With HSE06, we obtain for rhombohedral LaAlO3 [R-3c, rhombohedral] a calculated band gap of 5.50 eV. In experiments on it, the band gap is 5.6 eV (single crystal, optical measurement). Calculations on Pb6STe5 [C2/m, monoclinic] (+2% equibiaxial strain in (010), other strain components zero) with HSE06 yield a calculated smallest direct gap of 1.226 eV. Calculations on W2CoIr [Pmma, orthorhombic] with r²SCAN yield a density of states within about 0.4 eV of the Fermi level of 0.744 states/eV per atom. Calculations on PuRh3 [Pm-3m] with SG4 (remark: without LO-TO splitting) yield a highest zone-center phonon frequency of 183 cm⁻¹. Calculations on TaNiSi3 [P2/m, monoclinic] with MACE-MPA-0 (machine-learned potential) (remark: doubtful: it relaxed to a cell whose proportions differ from the given one's by over 8%) yield a formation energy of -0.24 eV per atom. With PBEsol, we obtain for ordered SrZr0.5Hf0.5O3 [P21/c, monoclinic] a volume of 13.6 Å³ per atom. Calculations on CrNbF6 [P4/mmm] (no spin) with LDA (remark: doubtful: it includes the strain energy of another functional's geometry) yield an energy relative to the ferromagnetic start of 1189 meV per Cr atom. With PBEsol, we obtain for La2GaTe [R-3m] an elastic Debye temperature of 196.5 K. Calculations on Sc2TiO [P63/mmc] (on the lattice of Sc2ZrO) with WC yield a calculated band gap of 0.00 eV. Calculations on Nb3Ir [Pm-3n, cubic] (biaxially strained by +1.2% in the (111) plane) with PBEsol yield a volume of 16.8 Å³ per atom. Experiment gives unstrained Nb3Ir (Pm-3n) a volume of 16.92 Å³/atom (diffraction). Calculations on WAs2 [C2/m, monoclinic] with SCAN+rVV10 yield a density of states within about 0.2 eV of the Fermi level of 0.403 states/eV per atom. With BEEF-vdW, we obtain for Ba4PtLi [C2/m, monoclinic] a volume of 51.4 Å³ per atom. Calculations on ordered AlP0.4As0.2Sb0.4 [Imm2, orthorhombic] with PET-OMAD-S (machine-learned potential) yield a shear modulus (Hill average) of 31.90 GPa, a Young's modulus (Hill average) of 82.26 GPa, a Poisson's ratio (Hill average) of 0.289, a Vickers hardness (empirical estimate) of 4.817 GPa, a longitudinal speed of sound in a polycrystal of 5.506 km/s and a transverse speed of sound in a polycrystal of 2.999 km/s. With HSE06+D3(BJ), we obtain for Zn4SbP3Br4 [Cm] (on the lattice of Zn4SbP3I4) a calculated smallest direct gap of 0.700 eV. Calculations on LiCrS2 [C2/m, monoclinic] (external pressure of 6 GPa) with PET-OMat-S (machine-learned potential) (remark: doubtful) yield a volume of 14.6 Å³ per atom. In experiments on LiCrS2 (P-3m1) at ambient pressure, the volume is 15.57 Å³/atom (diffraction). With EAM (force field), we obtain for Ni3Fe [I4/mmm, tetragonal] a bulk modulus of 160 GPa.